{"formula": "L12 Cu3Al", "xc": "AM05", "remark": "doubtful: it includes the strain energy of another functional's geometry", "formation energy from the elements [eV atom⁻¹]": -0.18, "expt.": "Cu3Al (phase not stated): formation enthalpy -16.8 kcal/mol (298 K)"}
{"formula": "NbRh2Zn", "sg": "P4/mmm", "xc": "HISS", "V/N [Å^3/atom]": 14.4}
{"formula": "Ag2In", "sg": "Immm", "xc": "optPBE-vdW", "DOS within ~0.2 eV of E_F [states/eV per atom]": 0.301}
{"formula": "sulfur (S)", "sg": "Cmme", "case": "at p = 2 GPa", "xc": "r2SCAN+D3(BJ)", "remark": "without LO-TO splitting", "highest phonon wavenumber at q = 0 (without LO–TO splitting) [cm^-1]": 756, "expt.": "S (orthorhombic S8, Fddd) at ambient pressure: highest zone-centre phonon 470 cm⁻¹ (powder, Raman)"}
{"formula": "LaScIr", "sg": "P4/nmm", "xc": "PET-MAD-S 1.6 (machine-learned potential)", "remark": "doubtful: it relaxed to a cell whose proportions differ from the given one's by over 8%; without LO-TO splitting", "highest phonon wavenumber at q = 0 (without LO–TO splitting) [cm^-1]": 252}
{"formula": "NbTa4", "sg": "I4/mmm", "xc": "MS-B86bl", "V/N [Å^3/atom]": 17.8}
{"formula": "Pd4InGa3Sn4", "sg": "P-43m", "xc": "HSE06", "V/N [Å^3/atom]": 20.5}
{"formula": "In4BSb5", "sg": "Imm2", "xc": "PBEsol", "V/N [Å^3/atom]": 30.6}
{"formula": "MgLuZn", "sg": "P-62m", "case": "same cell size and shape as MgLaZn", "xc": "r2SCAN", "DOS within ~0.2 eV of E_F [states/eV per atom]": 0.738}
{"formula": "ZrSnO4", "sg": "I41/a", "xc": "HSE06", "remark": "doubtful: it includes the strain energy of another functional's geometry", "E_mix (ref. ZrO2 and SnO2, both P42/nmc) [meV atom⁻¹]": -24.14}
{"formula": "Hf3Rh2Pt", "sg": "P4/mmm", "xc": "PBEsol", "V/N [Å^3/atom]": 17.2}
{"formula": "zinc diphosphide (ZnP2)", "sg": "P-3m1", "xc": "r2SCAN+rVV10", "DOS within ~0.2 eV of E_F [states/eV per atom]": 0.270, "avg. Fermi velocity v_F [10⁵ m/s]": 9.642}
{"formula": "ScIn5N6", "sg": "P3m1", "xc": "PBEsol", "remark": "doubtful: the gap is so narrow that the bands may be inverted", "directional harmonic mean hole mass ⟨1/m_h*⟩⁻¹ [mₑ]": 0.203}
{"formula": "InB3As2Sb2", "sg": "C2", "xc": "HSE06", "directional harmonic mean hole mass ⟨1/m_h*⟩⁻¹ [mₑ]": 0.181}
{"formula": "Y2LaInO", "sg": "P4/mmm", "xc": "mBEEF", "computed electronic band gap [eV]": 0.00}
{"formula": "LaSc2Cu", "sg": "P4mm", "case": "same cell size and shape as LaY2Cu", "xc": "LDA", "remark": "without LO-TO splitting", "highest phonon wavenumber at q = 0 (without LO–TO splitting) [cm^-1]": 171}
{"formula": "Y4C2SSe", "sg": "P-6m2", "xc": "PET-OMAD-S (machine-learned potential)", "formation energy from the elements [eV atom⁻¹]": -1.28}
{"formula": "Sc3ZnAl2", "sg": "P4/mmm", "case": "+3% (110) biaxial strain, out-of-plane dimension fixed", "xc": "MACE-MPA-0 (machine-learned potential)", "elastic strain energy [meV atom⁻¹]": 18.64, "mean in-plane stress (negative in compression) [GPa]": 4.713}
{"formula": "Na2InGaSe4", "sg": "I-4", "xc": "r2SCAN", "V/N [Å^3/atom]": 28.4}
{"formula": "SnGe2", "sg": "P-3m1", "case": "-0.5% equibiaxial strain in (0001)", "xc": "HSE06", "V/N [Å^3/atom]": 26.6}
{"formula": "germanium dioxide (GeO2)", "sg": "Ama2", "xc": "r2SCAN", "bulk modulus B [GPa]": 31, "expt.": "GeO2 (P42/mnm): bulk modulus 259 GPa (single crystal, ultrasonics)"}
{"formula": "Al4P2AsSb", "sg": "Amm2", "case": "+0.75% biaxial strain in the (001) plane", "xc": "r2SCAN", "largest As–ligand distance in the first coordination shell [Å]": 2.494, "ε_⊥ (normal to the (001) plane) [%]": -0.725}
{"formula": "ZnY3N", "sg": "Pm-3m", "xc": "HSE06", "remark": "without LO-TO splitting", "highest phonon wavenumber at q = 0 (without LO–TO splitting) [cm^-1]": 365}
{"formula": "lanthanum(III) telluride (La2Te3)", "sg": "R-3c", "xc": "r2SCAN", "V/N [Å^3/atom]": 41.7}
{"formula": "MgCd2ZnO4", "sg": "R3m", "xc": "mBJ", "directional harmonic mean hole mass ⟨1/m_h*⟩⁻¹ [mₑ]": 1.386}
{"formula": "SrScRu2Ge2", "sg": "P4mm", "xc": "r2SCAN", "DOS within ~0.2 eV of E_F [states/eV per atom]": 0.513, "Drude plasma energy ħω_p averaged over directions [eV]": 2.509, "basal-plane Drude plasma energy ħω_p [eV]": 2.609, "free-carrier plasma energy in the c direction [eV]": 2.296, "direction-averaged resistivity scaling figure of merit (ρ_0λ) [10⁻¹⁶ Ω m²]": 25.45, "(ρλ)_ab [10⁻¹⁶ Ω m²]": 23.45}
{"formula": "Pd9AgAu2", "sg": "P-3m1", "xc": "HSE06", "DOS within ~0.4 eV of E_F [states/eV per atom]": 0.759, "largest normal-mode wavenumber at the simulation cell's Brillouin-zone center [cm^-1]": 205.1, "E_mix (ref. Pd3Ag and Pd3Au, both Pm-3m) [meV atom⁻¹]": -3.371}
{"formula": "HfZn3Ga3", "sg": "R-3m", "xc": "MS1", "DOS within ~0.2 eV of E_F [states/eV per atom]": 0.288}
{"formula": "silicon carbide (SiC)", "sg": "P3m1", "case": "+3% (11-20) biaxial strain, out-of-plane dimension fixed", "xc": "PBEsol", "lowest q = 0 optical phonon frequency ν_opt (minus sign if imaginary) [cm^-1]": 159.7}
{"formula": "ZnTi5", "sg": "P-6m2", "xc": "PET-MAD-S 1.6 (machine-learned potential)", "stiffness matrix element C44 [GPa]": 17.60, "Poisson's ratio (Hill)": 0.394, "polycrystalline longitudinal elastic wave velocity v_l [km/s]": 4.973, "transverse elastic wave velocity in the polycrystal [km/s]": 2.084, "θ_D from elastic constants [K]": 273.1}
{"formula": "YZrLi2", "sg": "Fm-3m", "case": "on the lattice of YZrZn2", "xc": "PBEsol", "dimensionless electron–phonon coupling λ_el-ph": 0.571, "electronic mean free path at T = 300 K [nm]": 2.358}
{"formula": "La6Sb3Se2S", "sg": "C2/m", "case": "+1.5% uniaxial deformation along [010]", "xc": "HSE06", "computed electronic band gap [eV]": 0.00}